First-principles data

With HSE06, we obtain for Cd3SSeTe(11-20) surface in No. 156 (thickness t = 6.6 Å) an ionization potential (IP) of 6.1 eV. With PBEsol, we obtain for HfZr2N3 (hafnium zirconium nitride) in No. 139 a volume of 12 Å³ per atom. Calculations on LuVS6 in Pm with PBE+D3(BJ) yield a calculated E_gap of 0.0 eV. Calculations on face-centered tetragonal In(001) surface (thickness t = 6.8 Å) with PBEsol yield an avg. NN distance rNN of 3.253 Å and a slab thickness d between the centres of the outermost atoms of 4.435 Å. Calculations on a neutral Vac_Cd center (next to 4 Se) in ordered Mg0.5Cd0.5Se0.75Te0.25 in No. 156 (supercell of 32 atoms) with HSEsol (remark: doubtful: the moment doesn't fit the electron count, so bands are partly filled on this k-mesh) yield a calculated max. energy gap near EF of 1.469 eV, a calculated ε(lowest unoccupied) − ε(highest occupied) of 0.000 eV, a net spin magnetisation per cell of 1 Bohr magnetons and a largest single-site spin moment (m_max) of 0.253 Bohr magnetons. With Stillinger-Weber (force field), we obtain for Zn5HgS6 (zinc mercury sulfide) in No. 6 a compression modulus of 83 GPa. With PBEsol, we obtain for ordered Al0.5In0.5ScO3 in No. 8 a density of 4.906 g cm⁻³, an avg. NN distance rNN of 1.983 Å, a cell parameter a of 12.04 Å, a unit-cell parameter b of 3.110 Å, a c lattice constant of 6.384 Å and a conventional unit-cell parameter β of 111.8 °. Calculations on RbH2PO4 in No. 11 with MACE-MPA-0 (machine-learned potential) yield a volume of 14 Å³ per atom. As measured, it has a volume of 13.58 Å³/atom (diffraction). Calculations on ordered K0.5Na0.5F in No. 166 with SevenNet-l3i5 (machine-learned potential) yield a volume of 16 Å³ per atom. Calculations on the (001) surface of MoP4 (molybdenum phosphide) in No. 15 (thickness t = 10.8 Å) with PBE (remark: doubtful: it includes the strain energy of another functional's geometry) yield a surface energy of 1.0 J/m2. With PBEsol, we obtain for a Sc_Ta center in TiTaC (titanium tantalum carbide) in No. 74 (doped with 6.25% scandium) a mean density of states in a window of roughly ±0.4 eV centred on EF of 0.625 states/eV per atom. Calculations on a neutral Ta vacancy in HfTa2NbC4 in C2/m (32-atom cell) with r2SCAN yield a mean density of states in a window of roughly ±0.4 eV centred on EF of 0.234 states/eV per atom. Calculations on ordered Ba0.5Sr0.5Cl2(101) surface in No. 123 (thickness t = 12.3 Å) with PBEsol+D3 yield a calculated minimum direct band gap of 5.551 eV. With PBE, we obtain for ordered Sn0.25Si0.25Ge0.5(11-20) surface in No. 156 (film thickness: 6.1 Å, termination: H) an ionization potential (IP) of 5.0 eV. With PBEsol, we obtain for intermetallic TiTaRuCo(110) surface in No. 99 (thickness t = 6.4 Å) a total magnetic moment per atom of 0.1 Bohr magnetons per atom. Calculations on a neutral Ag_Au center in AgAuO (silver gold oxide) in No. 67 (24-site supercell, all Δμ = 0 relative to the elemental phases) with r2SCAN yield an E_form of -0.1 eV.